Q: What does DFT-HSE06 give for Ba2YInTe5 in Cmc21?
A: The computed bandgap energy is 1.40 eV.
In the lab, it shows a band gap of 1.36 eV (powder, diffuse reflectance).

Task: estimate the DFT-r2SCAN result for In4Pt3Sr2 in P-62m.
Answer: computed bandgap energy 0.00 eV

Q: What does DFT-HSE06 give for InAsSe3 in R3m?
A: The computed bandgap energy is 1.02 eV.

Task: estimate the DFT-HSE06 result for CoBi15Y16O48 in P1.
Answer: computed bandgap energy 3.04 eV

Task: estimate the DFT-HSE06 result for Ruddlesden-Popper barium orthoplumbate.
Answer: computed bandgap energy 2.45 eV
Experimentally, it has a band gap of 1.7 eV (tetragonal, powder).

Task: estimate the DFT-HSE06 result for calcium silicon nitride in Pbca.
Answer: computed bandgap energy 4.76 eV
Experiment gives CaSiN2 (Pbca) an optical gap of 4.16 eV (orthorhombic, approximate value, diffuse reflection spectrum).

Q: What does DFT-HSE06 give for YNa5O4 in Pmmn?
A: The computed bandgap energy is 3.93 eV.

Task: estimate the DFT-HSE06 result for NiTaNa2Se4 in C2/c.
Answer: computed bandgap energy 2.45 eV

Task: estimate the DFT-HSE06 result for Sc7NbV8O32 in C2.
Answer: computed bandgap energy 2.18 eV

Q: What does r2SCAN+rVV10 give for LaBa3O4 in C2/m?
A: The computed bandgap energy is 0.00 eV.

Task: estimate the DFT-HSE06 result for Mg3Cd2Se5 in I-4m2.
Answer: computed bandgap energy 2.52 eV

Q: What does DFT-HSE06 give for CeK2O3 in C2/m?
A: The computed bandgap energy is 4.20 eV.

Q: What does DFT-HSE06 give for potassium erbium tungstate in C2/c (remark: 4f levels left out)?
A: The computed bandgap energy is 5.12 eV.

Task: estimate the evGW0 result for calcite-type indium borate.
Answer: computed bandgap energy 5.82 eV
Measurements on it find a band gap of 5.3 eV (calcite type, powder).

Task: estimate the GW (G0W0 from r2SCAN) result for K3TlTe2O6 in P-3 (start: r²SCAN).
Answer: computed bandgap energy 5.12 eV

Task: estimate the DFT-r2SCAN result for In5Cu3La2 in Ibam.
Answer: computed bandgap energy 0.00 eV

Q: What does r2SCANh give for VTi7Zn8N16 in P1?
A: The computed bandgap energy is 1.47 eV.

Q: What does DFT-r2SCAN give for TiV6Mo3 in P21/m?
A: The computed bandgap energy is 0.00 eV.

Task: estimate the r2SCANh result for CdHg7Mg8Si16As32 in I-4.
Answer: computed bandgap energy 1.66 eV

Q: What does DFT-HSE06 give for CdK6O4 in P6_3mc?
A: The computed bandgap energy is 3.10 eV.

Task: estimate the GW (G0W0 from HSE06) result for cadmium selenide in Fm-3m (start: HSE06).
Answer: computed bandgap energy 0.59 eV
Measurements on CdSe (hexagonal, P63mc) find a band gap of 1.74 eV.

Task: estimate the B3LYP result for W8Ba7RbO32 in P1.
Answer: computed bandgap energy 1.74 eV

Q: What does DFT-HSE06 give for BeZnSi2N4 in Pc?
A: The computed bandgap energy is 6.03 eV.

Q: What does HSEsol give for WBiSbO6 in C2?
A: The computed bandgap energy is 2.80 eV.

Q: What does DFT-HSE06 give for AlHgSbTe in R3m?
A: The computed bandgap energy is 0.96 eV.

Task: estimate the DFT-HSE06 result for As16S17 in P1.
Answer: computed bandgap energy 2.53 eV

Task: estimate the DFT-HSE06 result for GaAgSeS in Cc.
Answer: computed bandgap energy 1.78 eV
When GaAgSeS (alloy, I-42d) is measured, the band gap is 2.33 eV (nanostructure, UV-vis absorption edge extrapolation).

Task: estimate the DFT-HSE06 result for ZnHgSeS in R3m.
Answer: computed bandgap energy 1.23 eV

Q: What does HSEsol give for Hg2Cd3SeS4 in I-4m2?
A: The computed bandgap energy is 0.95 eV.

Task: estimate the DFT-HSE06 result for beta′-lithium zirconium phosphate.
Answer: computed bandgap energy 6.36 eV

Task: estimate the DFT-HSE06 result for SrSb2 in P2_1/m.
Answer: computed bandgap energy 0.00 eV

Task: estimate the B3LYP result for Sn3Cu8AsS12 in P1.
Answer: computed bandgap energy 0.00 eV